Simulation summary

| formula | symmetry | case | functional | volume [Å³ per atom] | expt. |
|---|---|---|---|---|---|
| LiLaVAs2 | Pmmm | +3.6% biaxial strain in the (100) plane | DFT-LDA | 19.3 | - |
| CoGe (cobalt monogermanide) | #216 | - | MACE-MPA-0 (machine-learned potential) | 18.8 | - |
| B2NP | P-3m1 | - | rVV10 | 11.0 | - |
| VBaO2S | #25 | spin-paired calculation | DFT (PBEsol) | 16.8 | - |
| GeBiSbS4 | #119 | - | DFT (PBEsol) | 23.3 | - |
| Pt3NiTe4 | R3m | - | rev-vdW-DF2 | 22.3 | - |
| Ga4As3N | #215 | - | GFN1-xTB (tight binding) | 20.9 | - |
| ordered Ge0.25Si0.75 | #10 | under biaxial strain of -2.4% in the (100) plane | Tersoff (force field) | 19.9 | - |
| D022 Al3Mo | - | - | DFT (PBE) | 15.2 | Al3Mo (Cm): volume 15.11 Å³/atom (diffraction) |
| ordered Ga0.75Al0.25As | #25 | - | DFT (PBEsol) | 22.7 | - |
| ordered Sn0.5Ge0.5 | #216 | at 4 GPa | DFT (PBE) | 28.0 | - |
| AlIn4P2Sb3 | #160 | under biaxial strain of +2.25% in the (0001) plane | DFT-LDA | 29.9 | - |
| NbTa2N3 | #174 | - | PET-OMat-S (machine-learned potential) | 11.6 | - |
| WMo2Si6 | C222 | -2.4% uniaxial strain along [001] | DFT (r2SCAN) | 13.2 | - |
| VTaN2 | #156 | uniaxial strain ε = -1% along [0001] | DFT (PBEsol) | 11.1 | - |
| Al3PAsSb | #156 | - | DFT (PBEsol) | 24.1 | - |
| rh-indium oxide | - | under biaxial strain of +2% in the (0001) plane | PET-OMat-S (machine-learned potential) | 13.5 | unstrained In2O3 (R-3c): volume 12.61 Å³/atom (diffraction) |
| Pb2ZrTiO6 (PZT 50/50) | #25 | - | DFT (PBEsol) | 13.6 | - |
| NiPd3Co3Fe7 | #99 | under biaxial strain of +3.6% in the (001) plane | DFT (PBE) | 12.7 | - |
| Hf2Ti4CN | #164 | - | PET-OMat-S (machine-learned potential) | 15.2 | - |
| SbPbS2 | #194 | - | DFT (r2SCAN) | 27.4 | - |
| MgTiO3 | I4/mcm | - | DFT (PBE) | 10.6 | MgTiO3 (R-3): volume 10.25 Å³/atom (diffraction) |
| AlGa2As2Sb | #44 | uniaxial strain ε = +2.25% along [100] | PET-MAD-S 1.6 (machine-learned potential) | 25.2 | - |
| Cu2CoTi | #99 | under biaxial strain of +0.5% in the (001) plane | DFT (PBE) | 12.7 | - |